We ran r²SCAN on Ba3In2O5Te (P4/mmm) and found that its bulk modulus is 77 GPa.
When CoGaAl (Pnma) is calculated with r²SCAN, the bulk modulus is 115 GPa.
We ran r²SCAN on NaPO3 (#2) and found that its bulk modulus is 49 GPa.
We ran r2SCAN+rVV10 on ScZr3 (Pm-3m) and found that its bulk modulus is 81 GPa.
When NiAs-type MnAs is calculated with r²SCAN, the bulk modulus is 70 GPa. Measurements on it find a bulk modulus of 28.8 GPa (single crystal, Reuss value from compliances measured by Dörfler and Bärner).
We ran r²SCAN on CsCl-type MgAu and found that its bulk modulus is 93 GPa.
When Pt2PdSi (#63) is calculated with r²SCAN, the bulk modulus is 219 GPa.
We ran r²SCAN on CuGaTeS (#9) and found that its bulk modulus is 67 GPa.
We ran r²SCAN on Ni12CuGe3 (#123) and found that its bulk modulus is 210 GPa.
When Ir2Pd3 (R-3m) is calculated with r²SCAN, the bulk modulus is 247 GPa.
When Cd8Zn3RhTe12 (P1) is calculated with r2SCAN+rVV10, the bulk modulus is 46 GPa.
We ran r²SCAN on Co3In2O8 (#12) and found that its bulk modulus is 203 GPa.
We ran r²SCAN on V13Cr3 (#38) and found that its bulk modulus is 205 GPa.
We ran r2SCAN+rVV10 on TaBSe (#63) and found that its bulk modulus is 83 GPa.
We ran r²SCAN on Ca3Pt2Cu (#62) and found that its bulk modulus is 55 GPa.
We ran r²SCAN on Zr3Cd3O (#227) and found that its bulk modulus is 119 GPa.